1. Pt2Nb [Immm]: DFT-PBEsol density 17.21 g/cm³, mean distance to the nearest neighbour 2.784 Å, lattice constant a 2.788 Å, lattice constant b 3.954 Å, lattice constant c 8.456 Å, mean distance from the Nb site to its 12 nearest neighbours 2.798 Å [experiment: a = 2.801, b = 3.951, c = 8.459 Å (diffraction, on the paper's own axes)]
2. Zr3HfO8 [P-4m2]: DFT-PBE volume 11.5 Å³ per atom
3. zinc-blende indium monoantimonide [F-43m], +1% uniaxial strain along [001]: PET-OMat-S (machine-learned potential) volume 36.6 Å³ per atom [experiment: unstrained InSb (F-43m): volume 34.12 Å³/atom (diffraction)]
4. Al3GaSb2As2 [Pm], +2% uniaxial strain along [010]: DFT-PBEsol lowest optical phonon at the zone centre (negative if imaginary) 49.17 cm⁻¹
5. AlKSTe [Pmm2], at 3 GPa: DFT-r2SCAN volume 29.8 Å³ per atom
6. YSc2In3N6 [Cm], -2.4% biaxial strain in the (001) plane: DFT-PBE longest distance from In to its first shell of neighbours 2.490 Å, strain normal to the (001) plane 2.425 %
7. AlGaSc2O6 [P-6m2], -3% biaxial strain in the (0001) plane: DFT-PBEsol hole mass (harmonic mean over directions) 1.235 m_e
8. Cd3S2Se [P-3m1]: HSE06+D3(BJ) theoretical band gap 0.68 eV
9. LaYO3 [P3m1], +1% uniaxial strain along [11-20]: PET-OMAD-S+D3(BJ) (machine-learned potential) volume 14.6 Å³ per atom
10. Al2GaPAs2 [Cm], -0.75% biaxial strain in the (001) plane: GFN1-xTB (tight binding) volume 21.9 Å³ per atom
11. Al3As2Sb [Pm]: DFT-PBE formation energy -0.36 eV per atom
12. WSi2O6 [C222]: DFT-r2SCAN (remark: doubtful: it includes the strain energy of another functional's geometry) formation energy -2.47 eV per atom
13. SnCuAg2 [P21/m], +3% biaxial strain in the (001) plane, other dimensions held: PET-MAD-S 1.6 (machine-learned potential) energy relative to the unstrained cell 17.21 meV/atom, mean in-plane stress, positive in tension 4.958 GPa
14. In2GaAs3 [P63mc], +0.5% biaxial strain in the (0001) plane: DFT-PBE lattice constant a 4.285 Å, lattice constant c 21.07 Å, density 5.196 g/cm³, mean distance to the nearest neighbour 2.592 Å, shortest distance from As to its first shell of neighbours 2.506 Å, longest distance from As to its first shell of neighbours 2.689 Å
15. TaHfSe4 [P2/m]: PBE+D3(BJ) (remark: without LO-TO splitting) highest zone-center phonon frequency 245 cm⁻¹
16. Nb3Ta4C7 [R3m], -1% biaxial strain in the (0001) plane: DFT-PBEsol lattice constant a 3.112 Å, lattice constant c 54.29 Å, density 11.89 g/cm³, mean distance to the nearest neighbour 2.209 Å, shortest distance from Ta to its first shell of neighbours 2.203 Å, longest distance from Ta to its first shell of neighbours 2.215 Å
17. aluminum orthotantalate (AlTaO4) [P-4m2]: AM05 theoretical band gap 3.05 eV
18. Al6Zr3Hf3C10 [P-3m1], -3% uniaxial strain along [0001]: PBE+rVV10L density of states within about 0.4 eV of the Fermi level 0.093 states/eV per atom
19. HfCsF3 [Pm-3m]: DFT-PBEsol formation energy -2.39 eV per atom
20. HfGeSi2O8 [Immm], on the lattice of HfSnSi2O8: LAK theoretical band gap 2.65 eV
21. Al4AsN3 [Cm]: WC density of states within about 0.2 eV of the Fermi level 0.051 states/eV per atom
22. Zr2As3NS12 [Pm]: PET-MAD-S 1.6 (machine-learned potential) (remark: without LO-TO splitting) highest zone-center phonon frequency 679 cm⁻¹
23. Ba3Zr2TiO9 [P4/mmm], +0.5% uniaxial strain along [110]: DFT (LDA) theoretical smallest direct gap 1.989 eV
24. BST 50/50 (BaSrTi2O6) [P4/mmm], +1% uniaxial strain along [001], other dimensions held: r2SCAN+D3(BJ) energy relative to the unstrained cell 1.258 meV/atom, uniaxial stress, positive in tension 3.233 GPa
25. Ga3Al4As7 [R3m], R3m order with 43% unlike pairs: DFT-PBE energy relative to the R3m order with 14% unlike pairs 1.421 meV/atom
26. Ag5CdGe2 [Pmm2]: DFT-PBEsol density 9.568 g/cm³, mean distance to the nearest neighbour 2.838 Å, lattice constant a 4.638 Å, lattice constant b 5.858 Å, lattice constant c 5.091 Å, mean distance from the Ge site to its 12 nearest neighbours 2.903 Å
27. TlIn3SbBi3 [Amm2], +1.5% biaxial strain in the (001) plane: DFT-PBE lattice constant a 5.043 Å, lattice constant b 10.16 Å, lattice constant c 9.753 Å, density 8.626 g/cm³, mean distance to the nearest neighbour 3.174 Å, shortest distance from Sb to its first shell of neighbours 3.210 Å
28. Cr3Fe3Ge2 [P-6m2]: MACE-MPA-0 (machine-learned potential) elastic constant C44 43.84 GPa
29. TiNbO4 [Pca21]: DFT-r2SCAN (remark: doubtful) volume 11.7 Å³ per atom
30. Ga2Al2SiO8 [C2/m]: MACE-MPA-0 (machine-learned potential) lowest optical phonon at the zone centre (negative if imaginary) 149.2 cm⁻¹
31. Mo3W2N5 [P-6m2], +0.8% biaxial strain in the (0001) plane: DFT-PBEsol mean in-plane stress, positive in tension 5.243 GPa
32. CdSiSb2 [P4/mmm]: DFT-PBE lowest optical phonon at the zone centre (negative if imaginary) 40.21 cm⁻¹